Formula	Symmetry	Case	experimental value	Functional	Remark	Result
InAl$_{2}$P$_{3}$	No. 156	-	-	DFT-PBE	-	calculated band gap E$_{g}$ 1.34 eV
Cs$_{4}$LiAgV$_{2}$O$_{8}$	No. 8	-	-	DFT-PBEsol	-	lattice parameter a 12.37 Å; lattice parameter b 6.010 Å; unit-cell parameter c 8.316 Å; ρ$_{calc}$ 4.708 g/cm³; mean distance to the closest neighbouring atom 2.085 Å; angle between the a and c axes of the conventional cell 90.07 deg
NiCoSi$_{4}$	No. 166	-	-	DFT (LDA)	-	mean atomic volume 12.5 Å3/atom
MoRu$_{2}$Al	No. 225	at 6 GPa	-	DFT-PBEsol	without LO-TO splitting	highest Γ-point phonon frequency 332 cm-1
CaSrZr2O6	P4/mmm	-	-	DFT-PBEsol	-	formation energy -3.30 eV/atom
rock-salt titanium nitride	-	uniaxial strain ε = -3% along [001]	-	MEAM (force field)	-	lowest zone-center optical phonon frequency (negative if imaginary) 433.4 cm-1
SnO2	P42/mnm	on the lattice of RuO2	-	DFT (r2SCAN)	-	lowest zone-center optical phonon frequency (negative if imaginary) -162.6 cm-1
rock-salt magnesium oxide	-	-	shear modulus = 129.4 GPa (periclase, 298 K, Voigt-Reuss-Hill average), Young's modulus = 320 GPa (cubic), C11 = 289.2 GPa (rock-salt, single crystal, 293 K), C12 = 95.1 GPa (periclase, single crystal, 298 K), C44 = 156.13 GPa (single crystal, 298 K)	r2SCAN+D3(BJ)	-	modulus of rigidity (Hill average) 144.2 GPa; E$_{VRH}$ 339.9 GPa; c$_{11}$ 338.8 GPa; c$_{12}$ 95.05 GPa; c$_{44}$ 161.3 GPa
MoAg	No. 65	uniaxial strain ε = +1% along [001]	-	PET-OMAD-S (machine-learned potential)	-	mean atomic volume 15.8 Å3/atom
rutile iridium oxide	-	biaxial ε$_{∥}$ = -1.5%, (001) plane	unstrained IrO2 (P42/mnm): volume = 10.68 Å³/atom (diffraction)	DFT (LDA)	-	mean atomic volume 10.0 Å3/atom
TiSiC$_{2}$	No. 6	Pm-type order, 67% pairs of dissimilar atoms	-	PBE0	-	calculated band gap E$_{g}$ 2.36 eV
KCu$_{2}$VSe$_{4}$	No. 40	-3% equibiaxial strain in (100), other strain components zero	-	DFT-PBE	-	direction-averaged hole mass m$_{h}$ (harmonic mean) 0.853 m0; elastic strain energy 9.770 meV/atom; ⟨σ$_{∥}$⟩ (tension positive) -2.093 GPa
lithium hexafluorostannate	No. 162	-	-	GW (G0W0@PBE)	-	calculated band gap E$_{g}$ 8.85 eV
Co$_{2}$RhNiP$_{2}$	No. 189	uniaxial strain ε = +2% along [0001]	-	DFT-PBE	-	magnetization M 0.18 μ_B/atom
Sn$_{2}$Si$_{3}$C$_{4}$Ge	No. 160	biaxial ε$_{∥}$ = +1%, (0001) plane	-	revPBE	-	near-Fermi-level density of states (DOS, window half-width ≈ 0.2 eV) 0.092 states/eV per atom
Hf$_{2}$ZrSiO$_{8}$	No. 119	lattice parameters set to Hf$_{2}$TiSiO$_{8}$ values	-	LAK	-	direction-averaged hole mass m$_{h}$ (harmonic mean) 3.159 m0
Ag$_{2}$MnFeF$_{7}$	No. 74	-	-	PBE+U	-	formation energy -2.23 eV/atom
Ta$_{6}$CAsN$_{4}$	No. 6	uniaxial strain ε = +3% along [100]	-	MACE-MPA-0 (machine-learned potential)	-	elastic strain energy 3.583 meV/atom; uniaxial normal stress (compression negative) 2.905 GPa
B2 nickel monoaluminide	No. 221	-	-	SCAN	-	near-Fermi-level density of states (DOS, window half-width ≈ 0.2 eV) 0.389 states/eV per atom; Fermi-surface average of v$_{F}$ 7.728 10⁵ m/s
ordered Ge$_{0.5}$Si$_{2.5}$N$_{4}$	No. 166	at 3 GPa	-	GFN1-xTB (tight binding)	-	electron band mass 0.38 m0
NaAsNCl	R3m	-	-	PET-MAD-S 1.6 (machine-learned potential)	-	c$_{11}$ 24.26 GPa; c$_{12}$ 134.5 GPa; c$_{13}$ 31.07 GPa; c$_{33}$ 105.2 GPa; c$_{44}$ 35.99 GPa
InCuS$_{2}$	No. 156	-	InCuS2 (chalcopyrite, I-42d): band gap = 1.54 eV	HSEsol	-	calculated band gap E$_{g}$ 1.19 eV
Zn$_{2}$CdHgS$_{4}$	No. 111	-	-	PET-OMat-S (machine-learned potential)	without LO-TO splitting	highest Γ-point phonon frequency 289 cm-1
HgZn2O3	R3	+2.4% biaxial strain in the (0001) plane	-	DFT-PBEsol	-	mean atomic volume 13.8 Å3/atom